DFT results

1. Ga (space group I-43d), +1% biaxial strain in the (111) plane: r2SCAN volume 18 Å3/atom [measured: unstrained Ga (Cmcm): volume 18.63 Å³/atom (220 K, diffraction)]